Experimentally, Mg0.5Zn0.5O (alloy) has a band gap of 4.5 eV (film, metastable solid solution). Calculations on ordered Mg$_{0.5}$Zn$_{0.5}$O (space group Pmn2$_{1}$) with GW (G0W0 from PBE) yield a calculated energy band gap of 3.32 eV.
Calculations on ordered Hf$_{0.5}$Zr$_{0.5}$O$_{2}$ (space group P$\bar{4}$m2) (+3% (001) biaxial strain) with HSE06@PBE yield a calculated energy band gap of 5.68 eV.
With PBEsol, we obtain for Ni4AlAs3 (space group P-6m2) an average volume per atom of 13.8 Å³/atom.
When unstrained LaAlO3 (Pm-3m) is measured, the volume is 11.08 Å³/atom (diffraction). Calculations on cubic LAO (space group Pm$\bar{3}$m) (+1.6% (001) biaxial strain) with PBEsol yield an average volume per atom of 10.9 Å³/atom.